Calculated properties

As measured, NiCO3 (R-3c) has an ordered moment of 1.9 μB (for Ni, at 4.5 K, by neutron diffraction, on a powder).
Q: What does PBEsol give for calcite-type nickel(II) carbonate (-1% uniaxial strain along [1-100]) (remark: not the ground state)?
A: The max. atomic spin moment ms is 1.589 μB, the strain energy is 0.726 meV/atom and the uniaxial stress (+ tensile, − compressive) is -2.423 GPa.

Task: estimate the r2SCAN result for Ag1 Hg1 Sb1 Se2 (space group P2_1/m, #11) (remark: doubtful: it relaxed to a cell whose proportions differ from the given one's by over 8%).
Answer: V/N 31.2 Å³ per atom

Q: What does r2SCAN give for Hg3ZnSTe3 (space group R3m)?
A: The formation enthalpy is -0.29 eV/atom.

Task: estimate the MGGAC result for Fe4 Ru1 V5 (space group P4/mmm, #123) (remark: doubtful).
Answer: N(E) within ~0.2 eV of EF 0.935 states/eV per atom, spin polarization near EF 33.47 % and max. atomic spin moment ms 2.025 μB

Q: What does MACE-MPA-0 (machine-learned potential) give for A15 V3Ge (space group Pm-3n) (+3.6% shear strain between [110] and [001])?
A: The strain energy is 3.285 meV/atom and the shear component of the stress tensor is 2.254 GPa.

Task: estimate the SevenNet-l3i5 (machine-learned potential) result for Cu7 Rh2 (space group Fmmm, #69).
Answer: formation enthalpy 0.06 eV/atom

Q: What does r2SCAN+D3(BJ) give for Pd3 S1 Se4 Te1 (space group P3m1, #156) (+1.5% biaxial strain in the (0001) plane)?
A: The lattice strain perpendicular to the (0001) planes is -1.871 %.

Q: What does optPBE-vdW give for Hg3 Mg1 Se4 (space group C2/m, #12)?
A: The formation enthalpy is -0.33 eV/atom.

Q: What does rev-vdW-DF2 give for I2 La2 Pb1 (space group R-3m, #166) (+1% biaxial strain in the (001) plane)?
A: The theoretical Eg is 0.32 eV.

Q: What does HISS give for Al4 Ni2 Ru1 (space group R3m, #160)?
A: The theoretical Eg is 0.00 eV.

Q: What does HSE06 give for Bi1 H1 Rb1 Y1 (space group R3m, #160)?
A: The theoretical direct gap Eg,dir is 2.333 eV.

Task: estimate the PET-OMat-S (machine-learned potential) result for Ta5 V2 (space group R-3m, #166).
Answer: V/N 17.0 Å³ per atom

Q: What does r2SCAN give for As2 Ni1 Sr1 W1 (space group I-4m2, #119)?
A: The second-order elastic constant C33 is 99.18 GPa, the second-order elastic constant C44 is 16.66 GPa, the νH is 0.361, the longitudinal wave velocity of the polycrystalline aggregate is 3.784 km s⁻¹, the transverse acoustic velocity vT in polycrystalline form is 1.765 km s⁻¹ and the elastic-constant Debye temperature TD is 217.4 K.

Task: estimate the HSE06 result for Ni1 S1 Si1 (space group Pca2_1, #29).
Answer: density 4.801 g/cc, average nearest-neighbor distance 2.221 Å, a-axis lattice constant 5.469 Å, lattice parameter b 5.539 Å, lattice parameter c 5.427 Å and average distance from the Ni site to its 6 nearest neighbors 2.289 Å

Q: What does r2SCAN+SOC give for Co1 W1 (space group Pm-3m, #221) (remark: not the ground state)?
A: The N(E) within ~0.2 eV of EF is 0.676 states/eV per atom, the max. atomic spin moment ms is 1.797 μB and the maximum magnitude of the site-projected orbital moment is 0.106 μB.

Task: estimate the LDA result for Li1 Na1 O6 Ta2 (space group R3, #146) (R3 order with 23% unlike pairs).
Answer: theoretical Eg 2.34 eV

Q: What does PBEsol+DMFT give for Ni2 Pt1 Ru3 (space group P3m1, #156)?
A: The largest persistent d-electron local moment in the paramagnet is 0.381 μB, the largest equal-time local magnetic moment of any d shell is 1.584 μB and the quasi-particle mass in units of the bare band mass is 1.749.

Q: What does PBEsol give for Ba2Sc2O5 (space group P4/mmm)?
A: The CBM effective mass is 0.71 m₀.

Q: What does SevenNet-0 (machine-learned potential) give for Hg2Be3Se3Te2 (space group Cm) (-2% uniaxial strain along [010])?
A: The strain energy is 1.574 meV/atom and the uniaxial stress (+ tensile, − compressive) is -1.064 GPa.

Task: estimate the HSE06 result for A-type Y2O3 (space group P-3m1) (-2.4% uniaxial strain along [1-100]).
Answer: mean lateral strain ε_lat 1.150 %

Task: estimate the SCAN result for Ba2 Cu1 O3 (space group Immm, #71) (+2.4% biaxial strain in the (001) plane).
Answer: V/N 17.5 Å³ per atom

Q: What does HSE06 give for C2 Hf7 N2 Nb1 (space group Pmm2, #25) (remark: doubtful: it includes the strain energy of another functional's geometry)?
A: The formation enthalpy is -1.03 eV/atom.

Q: What does r2SCAN give for Mn3 Zn11 (space group Immm, #71)?
A: The N(E) within ~0.4 eV of EF is 0.344 states/eV per atom, the spin polarization near EF is -33.80 % and the max. atomic spin moment ms is 3.898 μB.

Task: estimate the PBEsol result for LaYbH2O4 (space group Pm) (-1.6% biaxial strain in the (100) plane).
Answer: onset energy of strong light absorption (abs. coeff. 10/μm) 4.964 eV, reflectivity at 589 nm 12.17 %, index of refraction at 589 nm 2.072, extinction coefficient at 589 nm 0.000, index of refraction at 193 nm 2.380 and extinction coefficient at 193 nm 0.879

Q: What does HSE06 give for NaCl-type neptunium monophosphide?
A: The V/N is 22.6 Å³ per atom.

Q: What does r2SCAN give for AlO (space group Imm2) (remark: doubtful)?
A: The CBM effective mass is 0.70 m₀.

Task: estimate the r2SCAN result for Mg2 S1 Se4 Zn3 (space group R3m, #160) (-1.5% biaxial strain in the (10-10) plane).
Answer: V/N 23.0 Å³ per atom

Q: What does LDA give for zinc-blende beryllium telluride?
A: The hole eff. mass (directional harmonic avg.) is 0.278 m₀.

Q: What does r2SCAN give for Au3 Nb2 (space group I4/mmm, #139)?
A: The a-axis lattice constant is 2.902 Å, the lattice parameter c is 20.69 Å, the density is 14.80 g/cc and the average nearest-neighbor distance is 2.879 Å.

Q: What does HSE06 give for Cd2 Hg2 Se1 Te3 (space group Fmm2, #42)?
A: The theoretical direct gap Eg,dir is 0.613 eV.

Task: estimate the r2SCAN+rVV10 result for Mn2 Se6 Ti1 (space group P-3m1, #164) (at 2 GPa).
Answer: N(E) within ~0.2 eV of EF 0.307 states/eV per atom, spin polarization near EF 63.52 % and max. atomic spin moment ms 3.353 μB

Q: What does HSE06 give for Ge1 Ir1 Ta1 (space group P-43m, #215) (remark: doubtful: it includes the strain energy of another functional's geometry)?
A: The E − E(F-43m ordering) is 336.6 meV/atom.